DFT results

[optB88-vdW] Ti₄Si₃Ge (P2/m, monoclinic), +2.4% biaxial strain in the (001) plane: computed band gap Eg = 0.00 eV
[MACE-MPA-0 (machine-learned potential)] CsGaRe₂O₆ (P4/mmm, tetragonal): cell volume per atom = 13.8 Å^3/atom
[MACE-MPA-0 (machine-learned potential)] Mg₂CdZn₂O₅ (Imm2, orthorhombic): E_form = -1.94 eV/atom
[PBEsol] K3Re2OBr10 (I4/mmm), -3% uniaxial strain along [001]: computed band gap Eg = 0.00 eV
[r2SCAN+D3(BJ)] Al₂B₄N₅P (P3m1, trigonal), at 3 GPa (remark: doubtful: the gap is so narrow that the bands may be crossed or inverted): computed band gap Eg = 0.03 eV
[PBEsol] cubic Cs3Sb (Fm-3m), +2.4% uniaxial strain along [110], other dimensions held (remark: doubtful): average high-frequency dielectric constant = 8.115, orientationally averaged refractive index in the long-wavelength limit = 2.849; vs experiment: unstrained Cs3Sb (phase not stated): refractive index 2.96 (at 532 nm)
[PBE] Cu₃Al₅ (Pm, monoclinic): a-axis length = 4.580 Å, lattice constant b = 2.791 Å, c-axis lattice parameter = 9.211 Å, density = 4.665 g cm⁻³, mean nearest-neighbor separation = 2.633 Å, ∠(a, c) of the conventional cell = 100.3 degrees
[r2SCAN+rVV10] WMoS₂Te₂ (P6̄m2, hexagonal), at 2 GPa: cell volume per atom = 20.7 Å^3/atom
[PET-MAD-S 1.6 (machine-learned potential)] LaB₂ (P6/mmm, hexagonal), +3% biaxial strain in the (11-20) plane: cell volume per atom = 14.2 Å^3/atom
[PBE] Cd3Zn5O8 (Pm): E_form = -1.23 eV/atom
[PBE] Bi3AsO7 (P-1), +1% biaxial strain in the (001) plane: energy difference ΔE with respect to the unstrained lattice = 0.932 meV/atom, mean in-plane stress (negative in compression) = 1.296 GPa
[PBEsol] C15 NbCr₂, +1% biaxial strain in the (111) plane: computed band gap Eg = 0.00 eV
[LDA] LiPdIn2 (Fm-3m): mean density of states in a window of roughly ±0.2 eV centred on EF = 0.266 states/eV per atom, average vF = 10.34 10⁵ m/s
[PBE0@PBE] InGaPAs (P3m1, trigonal), +0.5% biaxial strain in the (11-20) plane: computed band gap Eg = 1.67 eV
[PBEsol] nickel orthotellurate (Ni₃TeO₆) (R3, rhombohedral), -1% biaxial strain in the (0001) plane: cell volume per atom = 10.1 Å^3/atom; vs experiment: unstrained Ni3TeO6 (R3): volume 10.34 Å³/atom (diffraction)
[PBE] KTiOSe (Pmm2, orthorhombic): density = 3.105 g cm⁻³, mean nearest-neighbor separation = 2.275 Å, a-axis length = 3.564 Å, lattice constant b = 4.304 Å, c-axis lattice parameter = 6.343 Å, ⟨d⟩ from the K site to its 2 NNs = 2.721 Å